Simulation summary

Within GW (G0W0 from LDA), CaCuF3 [P2/m] is found to have a computed Eg of 5.02 eV.

ReFeCoNi [Pmmm] was studied in SevenNet-0 (machine-learned potential) (remark: not the ground state), where its V/N equals 11.7 Å³ per atom.

Within MACE-MPA-0 (machine-learned potential), SrFePbBi [I4/mmm] (remark: not the ground state) is found to have a wavenumber of the lowest-lying optical phonon at the Brillouin zone centre (negative if imaginary) of -48.17 cm-1.

Within GGA-PBE, CrFe4Co10Ga5 [R-3m] is found to have a ΔEf of -0.21 eV per atom.

Within GGA-PBEsol, In4Ga3As7 [R3m] (-1% (0001) biaxial strain) is found to have a V/N of 25.5 Å³ per atom.

Y2HfGeO7 [Cm] was studied in GGA-PBE, where its average Ge-site bond length (5 nearest neighbors) equals 1.898 Å.

Ba2RuVO6 [P4/mmm] was studied in MACE-MPA-0 (machine-learned potential), where its V/N equals 13.2 Å³ per atom.

WVSe4 [P-6m2] (-2.25% strain applied along the [1-100] axis) was studied in PBE+D3(BJ), where its mean transverse strain ε_trans equals 0.451 %.

Within r2SCAN+rVV10, PbTeO3 (lead(II) tellurite) [P21/m] (-1% strain applied along the [010] axis) is found to have a directional harmonic mean hole mass ⟨1/mh*⟩⁻¹ of 1.870 m_0, an E_strained − E_unstrained of 0.397 meV atom⁻¹ and a uniaxial stress (tension positive) of -0.721 GPa.

chloromagnesite (anhydrous magnesium chloride) (at p = 4 GPa) was studied in BLYP+D3(BJ) (remark: without LO-TO splitting), where its highest phonon wavenumber at q = 0 (without LO–TO splitting) equals 378 cm-1.

Experiment gives GaAs (F-43m) a band gap of 1.42 eV (300 K, bulk). Within HSE06 hybrid DFT, zinc-blende gallium monoarsenide [F-43m] is found to have a computed minimum direct energy gap of 1.031 eV.

When unstrained Ta2O5 (Amm2) is measured, the band gap is 4.0 eV (powder, diffuse reflectance). Within HSE06@PBE, Ta2O5 (ditantalum pentoxide) [Cmmm] (+0.8% (001) biaxial strain) is found to have a computed minimum direct energy gap of 4.593 eV.